Task: estimate the DFT (PBE) result for BaPbHf2O6 (space group P4/mmm) (+2.25% biaxial strain in the (110) plane, other dimensions held).
Answer: calculated lowest direct band-gap energy E_dir 3.381 eV

Q: What does PET-OMAD-S (machine-learned potential) give for InMo3Te3 (space group P6_3/m) (+1.5% biaxial strain parallel to (0001))?
A: The energy relative to the unstrained structure is 2.151 meV per atom and the direction-averaged in-plane stress σip (positive for tension) is 0.849 GPa.

Q: What does r2SCAN meta-GGA give for BN (boron nitride) (space group P-6m2) (+1% [11-20] uniaxial strain, lateral dimensions fixed)?
A: The calculated Eg is 4.90 eV.
Experiment gives unstrained BN (P-6m2) an optical gap of 6.04 eV (deep-UV cryogenic micro-photoluminescence of the exciton).

Q: What does EAM (force field) give for AuNi3 (space group Pm-3m)?
A: The bulk modulus K is 146 GPa.

Task: estimate the PBE0@PBE result for HfGeO4 (hafnium germanate) (space group Pnc2).
Answer: calculated Eg 5.49 eV

Task: estimate the r2SCAN meta-GGA result for ThGeSe (space group I4/mmm) (under uniaxial strain of +1.2% in the [100] direction).
Answer: c-axis lattice parameter 17.57 Å, crystallographic density Dx 8.707 g/cm3, average distance from each atom to its closest neighbor 2.992 Å, minimum first-shell distance around Th 3.046 Å, maximum distance from Th to its first-shell neighbors 3.148 Å and average strain perpendicular to the loading direction -0.308 %
In the lab, unstrained ThGeSe (phase not stated) shows a density of 8.91 g/cm³ (tetragonal, calculated from lattice parameters).

Task: estimate the PBE+U result for CoCs3F5 (space group P4/mbm).
Answer: magnetization M 0.33 μB per atom

Task: estimate the DFT-LDA result for rock-salt hafnium monocarbide.
Answer: electronic density of states near the Fermi level (within about 0.2 eV) 0.142 states/eV per atom, shear modulus (VRH average) 202.3 GPa, E_Hill 485.8 GPa, C11 587.9 GPa, C12 111.9 GPa and C44 181.4 GPa
Experimentally, it has a shear modulus of 193 GPa (polycrystal, 298 K, C/Hf 0.967, adjusted to zero porosity), a Young's modulus of 460 GPa, a C11 of 500 GPa, a C12 of 114 GPa (B1 NaCl, 298 K) and a C44 of 180 GPa (B1 NaCl, 298 K).

Task: estimate the MACE-MPA-0 (machine-learned potential) result for alpha′-InAg3 (under uniaxial strain of +1% in the [001] direction).
Answer: average volume per atom 19.0 A^3/atom
In experiments on unstrained InAg3 (Pm-3m), the volume is 17.79 Å³/atom (diffraction).

Q: What does vdW-DF-C09 give for SnTiSrPbO6 (space group P4/mmm)?
A: The formation energy is -2.53 eV atom⁻¹.

Task: estimate the DFT (PBEsol) result for NiFe (space group P3m1) (same cell size and shape as RuNi).
Answer: electronic density of states near the Fermi level (within about 0.2 eV) 1.191 states/eV per atom, spin polarization P close to the Fermi level -70.78 % and maximum spin magnetic moment on a single atom 2.714 μB
Measurements on unstrained Fe0.5Ni0.5 (alloy, Fm-3m) find an ordered moment of 2.6 μB (for Fe, neutron diffraction and magnetometry).

Q: What does PBE0 give for MoWSe4 (space group P-6m2)?
A: The calculated lowest direct band-gap energy E_dir is 2.575 eV.
As measured, MoWSe4 (alloy, P63/mmc) has a smallest direct gap of 1.56 eV (optical absorption at room temperature).

Q: What does r2SCAN meta-GGA give for LiBaLuTeO6 (space group F-43m)?
A: The average volume per atom is 12.2 A^3/atom.

Task: estimate the MACE-MPA-0 (machine-learned potential) result for Pd2TeSe3 (space group P2_1) (-2.25% biaxial strain in (010), no Poisson relaxation).
Answer: energy relative to the unstrained structure 10.64 meV per atom and direction-averaged in-plane stress σip (positive for tension) -3.852 GPa

Q: What does DFT (PBE) give for Sr4N2O (space group I4/mmm) (remark: without LO-TO splitting)?
A: The highest Γ-point phonon frequency is 421 cm⁻¹.

Q: What does PET-OMAD-S (machine-learned potential) give for CuLiO (space group I4/mmm)?
A: The average volume per atom is 11.1 A^3/atom.
In experiments on CuLiO (I4/mmm), the volume is 11.50 Å³/atom (diffraction).